Calculations on PbBiSe<sub>2</sub>F in P4/nmm (with the lattice vectors of BaBiSe<sub>2</sub>F) with PBEsol yield a hole mass (harmonic mean over directions) of 0.462 m_e and a median energy of the optical transitions of 2.015 eV.

With r²SCAN, we obtain for PbZnTe2 in R-3m a lattice constant a of 4.296 Å, a lattice constant c of 21.61 Å, a density of 7.612 g/cm³, a mean distance to the nearest neighbour of 2.994 Å, a shortest distance from Te to its first shell of neighbours of 2.915 Å and a longest distance from Te to its first shell of neighbours of 3.230 Å.

With LDA, we obtain for HfSn<sub>4</sub>Se<sub>10</sub> in P-3m1 a mean electron effective mass of 0.39 electron masses.

With r²SCAN, we obtain for BaCdPCl in R3m (with the lattice vectors of BaSrPCl) a calculated smallest direct gap of 1.402 eV.

Calculations on TaMnNi<sub>5</sub>Rh in Pmmm (+0.8% axial strain in the [010] direction) with r²SCAN yield a lattice constant a of 3.642 Å, a lattice constant b of 5.177 Å, a lattice constant c of 5.164 Å, a density of 10.78 g/cm³, a mean distance to the nearest neighbour of 2.544 Å and a shortest distance from Mn to its first shell of neighbours of 2.577 Å.

Calculations on CrCdO<sub>6</sub>I in P-31c (magnetic moments reversed on every other (0001) plane) with PBEsol yield an energy relative to the ferromagnetic start of 0.26 meV per Cr atom.

Calculations on Cs3NaNb4O12 in Im-3m with r²SCAN yield a volume of 13.6 Å³ per atom.

With r²SCAN, we obtain for Mg<sub>6</sub>Si<sub>2</sub>NF in Fm-3m (-0.8% (111) biaxial strain) an energy relative to the unstrained cell of 0.974 meV/atom and a mean in-plane stress, positive in tension of -1.315 GPa.

With MACE-MPA-0 (machine-learned potential), we obtain for Nb<sub>2</sub>RuCo<sub>3</sub> in R-3m (-1.5% (0001) biaxial strain) a volume of 13.2 Å³ per atom.

With PBEsol, we obtain for FeNi3S4 in P-43m (+3% biaxial strain in the (001) plane, other dimensions held) a density of states within about 0.2 eV of the Fermi level of 0.586 states/eV per atom, a spin polarisation near the Fermi level of 40.71 %, a largest spin moment on one atom of 0.929 μB, a magnetocrystalline anisotropy (positive for an easy axis) of -0.003 meV/atom, a magnetocrystalline anisotropy per volume (positive for an easy axis) of -0.028 MJ/m³ and an orbital moment of the most magnetic element of -0.006 μB.

Calculations on VCu<sub>6</sub>In in P4/mmm with r²SCAN (remark: not the ground state) yield a transverse speed of sound in a polycrystal of 2.103 km/s and an elastic Debye temperature of 299.2 K.

With r²SCAN+D3(BJ), we obtain for hafnium trisulfide in P2<sub>1</sub>/m (+3% axial strain in the [100] direction) a hole mass (harmonic mean over directions) of 0.795 m_e, an energy relative to the unstrained cell of 5.607 meV/atom and a uniaxial stress, positive in tension of 2.913 GPa.

Calculations on orthorhombic potassium aluminate (-1.6% (001) biaxial strain) with PBEsol yield a static dielectric constant of 7.8.

With rVV10, we obtain for La4Bi3Te in Fmmm a density of states within about 0.4 eV of the Fermi level of 0.386 states/eV per atom.

Calculations on Ti<sub>4</sub>PtGa in I422 with PET-OMAD-S (machine-learned potential) yield a shear modulus (Hill average) of 16.30 GPa, a Young's modulus (Hill average) of 46.97 GPa, an elastic constant C11 of 147.0 GPa, an elastic constant C12 of 142.8 GPa, an elastic constant C13 of 105.0 GPa and an elastic constant C33 of 198.1 GPa.

With SevenNet-0+D3(BJ) (machine-learned potential), we obtain for calcium carbide in I4/mmm (+3% (001) biaxial strain) an energy relative to the unstrained cell of 10.70 meV/atom and a mean in-plane stress, positive in tension of 3.431 GPa.

With CHGNet 0.3.0 (machine-learned potential), we obtain for discandium carbide in P-3m1 (-0.75% (0001) biaxial strain) a volume of 17.9 Å³ per atom.

With CHGNet 0.3.0 (machine-learned potential), we obtain for 2H-zinc sulfide (+3% biaxial strain in (11-20), no Poisson relaxation) (remark: without LO-TO splitting) a highest zone-center phonon frequency of 266 cm⁻¹. In the lab, unstrained ZnS (F-43m) shows a highest zone-centre phonon of 278 cm⁻¹ (at 16 K, by Raman scattering).

With r²SCAN+rVV10, we obtain for Ca<sub>3</sub>V<sub>2</sub>O<sub>7</sub> in I4/mmm (remark: doubtful: it includes the strain energy of another functional's geometry) a formation energy of -3.13 eV per atom.

Calculations on Pd2Pt6Ga in Imm2 with LDA yield a density of states within about 0.2 eV of the Fermi level of 1.025 states/eV per atom.

With PET-MAD-S 1.6+D3(BJ) (machine-learned potential), we obtain for POF in P2<sub>1</sub> a volume of 15.1 Å³ per atom.

With PET-OMAD-S (machine-learned potential), we obtain for D024 TiPt3 in P63/mmc (-2% biaxial strain in the (0001) plane) an energy relative to the unstrained cell of 17.88 meV/atom and a mean in-plane stress, positive in tension of -10.08 GPa.

With HSE06, we obtain for IrAu<sub>3</sub> in Pm-3m a density of states within about 0.2 eV of the Fermi level of 0.570 states/eV per atom.

Calculations on ZrTeSe in P1 (P1 configuration, 67% heteroatomic pairs) with r²SCAN (remark: doubtful: it includes the strain energy of another functional's geometry) yield an energy relative to the Cm order of 2.002 meV/atom.